Compound; Symmetry; System; measured; Method; Remark; Result
Cd₂Zn₃Al; R-3m; -; -; PBEsol; -; ρλ along the c-axis 7.024 10⁻¹⁶ Ω m²
CaBiBO4; C2/m; -; -; r2SCAN; -; "minimum optical phonon frequency ω_min at the Γ point (imaginary modes negative) 29.77 cm^-1; ε∞ (isotropic average) 3.856; directionally averaged long-wavelength refractive index 1.964"
Cu₂ZrAs₂; P-3m1; -; -; LDA; -; DOS within ~0.2 eV of EF 0.162 states/eV per atom
MgLu2CoO6; R-3; -; -; PBEsol; -; magnetic moment 0.10 μB per atom
Ca₄GeAs; P4/mmm; on the lattice of Ca4SnAs; -; r2SCAN+D3(BJ); -; DOS within ~0.2 eV of EF 0.433 states/eV per atom
Ba₂Zn₄AlGaIn₂; Amm2; -; -; r2SCAN+rVV10; -; volume per atom 23.6 Å³ per atom
SrAl₄S₇; C2/c; -; -; HSE06; -; "ρ_calc 2.377 g/cm3; mean nearest-neighbour distance 2.290 Å; a 16.46 Å; lattice constant b 10.91 Å; unit-cell parameter c 6.814 Å; β (conventional cell) 106.5 degrees"
CaRhN; P4₂/mmc; -; -; PBEsol; -; formation energy from the elements -0.68 eV per atom
Ga₅AlN₆; Cmmm; -; -; HSE06; -; volume per atom 9.1 Å³ per atom
La₂NiSn; R3m; -; -; vdW-DF; -; "DOS within ~0.2 eV of EF 0.866 states/eV per atom; average vF 2.514 10⁵ m/s"
Ba2Mg3Zn; R-3m; -; -; PBEsol; -; ρλ along the c-axis 12.34 10⁻¹⁶ Ω m²
CuRhPt₂Al₄; P4mm; -; -; PET-OMat-S (machine-learned potential); -; "arithmetic mean of the Voigt and Reuss shear moduli 34.11 GPa; Young's modulus (Voigt–Reuss–Hill average) 95.68 GPa; elastic tensor component C11 172.4 GPa; elastic tensor component C12 165.9 GPa; elastic tensor component C13 147.6 GPa; elastic tensor component C33 203.8 GPa"
ZnAl₂SnSb₄; I-42m; -; -; PET-OMAD-S (machine-learned potential); -; "elastic tensor component C44 32.43 GPa; Poisson's ratio (Hill) 0.273; longitudinal sound speed in the polycrystalline material 3.963 km s⁻¹; transverse elastic wave velocity in the polycrystal 2.214 km s⁻¹; Debye characteristic temperature from elastic data 236.1 K"
PtIr2Cu3; P-6m2; +0.75% biaxial strain in the (0001) plane; -; PBEsol; -; minimum optical phonon frequency ω_min at the Γ point (imaginary modes negative) 43.05 cm^-1
Sc₂SiTe; R3m; -; -; PBEsol; -; "orientationally averaged ρλ figure of merit 32.94 10⁻¹⁶ Ω m²; in-plane ρ0 × λ (⊥ c) 35.77 10⁻¹⁶ Ω m²; ρλ along the c-axis 28.45 10⁻¹⁶ Ω m²; Poisson's ratio (Hill) 0.300; longitudinal sound speed in the polycrystalline material 5.091 km s⁻¹; transverse elastic wave velocity in the polycrystal 2.719 km s⁻¹"
Mg₃BN₃ (magnesium boronitride); P6₃/mmc; +1.5% biaxial strain in the (0001) plane; "Mg3BN3 (hexagonal, Mg3BN3(I), low-pressure phase, P63/mmc): density 2.4 g/cm³ (calculated from lattice parameters); unstrained Mg3BN3 (P63/mmc): a = 3.545, c = 16.035 Å (diffraction)"; HSE06; -; "a 3.586 Å; unit-cell parameter c 15.90 Å; ρ_calc 2.357 g/cm3; mean nearest-neighbour distance 1.737 Å; min. N–1NN distance 1.338 Å; d_max from N to its first coordination shell 2.071 Å"
SrPbLaTaO₆; Cm; -; -; mBJ; doubtful; CBM effective mass 1.79 m_0
SrCu₂GeSi; I4mm; -; -; HISS; -; calculated electronic band gap 0.00 eV
Sc₂Se₂Te; Immm; on the lattice of Y2Se2Te; -; HSE06; -; calculated lowest direct bandgap 2.301 eV
ZnHfO₃; R3c; -; -; PBEsol+U; -; CBM effective mass 0.39 m_0
Ta2V2WCr; P4mm; -; -; vdW-DF3-opt2; -; volume per atom 14.8 Å³ per atom
HfTa₂V₃C₆; P4mm; -; -; HSE06; -; DOS within ~0.4 eV of EF 0.407 states/eV per atom
In4Al2PSb5; P3m1; -; -; PBEsol; -; "elastic tensor component C44 18.92 GPa; Poisson's ratio (Hill) 0.297; theoretical Vickers hardness (Hv, empirical model) 3.385 GPa; longitudinal sound speed in the polycrystalline material 3.894 km s⁻¹; transverse elastic wave velocity in the polycrystal 2.091 km s⁻¹; Debye characteristic temperature from elastic data 221.0 K"
MgZr; P4/nmm; -; -; PBEsol; -; "phonon contribution to the basal-plane electrical resistivity at room temperature 19.05 μΩ-cm; c-axis electron-phonon resistivity at room temperature 29.02 μΩ-cm; electron-phonon interaction constant lambda 0.394; electron mean free path (EMFP) at room temperature 8.684 nm"